[GFN1-xTB (tight binding)] ordered Si0.5Ge0.5 (P3m1), ε_biax = +2% in the (10-10) plane, all other strains zero: calculated smallest direct gap = 0.527 eV
[PBE] S (P3121): calculated smallest direct gap = 2.466 eV
[revPBE] TiSiC2 (P3m1), ε_biax = +1.6% in the (11-20) plane, all other strains zero (remark: doubtful: the k-points may have missed a band edge, or a crossing of bands): calculated smallest direct gap = 1.126 eV
[LDA] γ-gallium selenide (R3m): calculated smallest direct gap = 0.531 eV; vs measured: band gap = 2.0 eV
[BLYP] CsSi (I41/acd), +2.25% biaxial strain in the (100) plane: calculated smallest direct gap = 1.158 eV
[RPBE] GeSi2N4 (P2_1/m): calculated smallest direct gap = 3.659 eV
[HSEsol] tetragonal SiS2 (I-42d), -4.5% uniaxial strain along [100], other dimensions held: calculated smallest direct gap = 3.712 eV
[GW (G₀W₀@LDA)] rock-salt BaS (Fm-3m), at 1.5 GPa: calculated smallest direct gap = 3.709 eV; vs measured: BaS (NaCl structure, Fm-3m) at ambient pressure: smallest direct gap = 3.94 eV (2 K, at X)
[HSEsol] CsSb2Se4 (P-1), (001) in-plane biaxial strain of +2%: calculated smallest direct gap = 1.868 eV
[HSE06@PBE] Mg3Cd3SeTe5 (P3m1), shear strain of +4.5% between the [11-20] and [1-100] directions: calculated smallest direct gap = 1.736 eV
[HSE06] AlSb (aluminum antimonide) (F-43m): calculated smallest direct gap = 2.383 eV; vs measured: smallest direct gap = 2.3 eV (zincblende, 295 K, critical point E0, electroreflectance)
[HSE06] ordered In0.75Ga0.25Sb0.25P0.75 (R3m): calculated smallest direct gap = 0.861 eV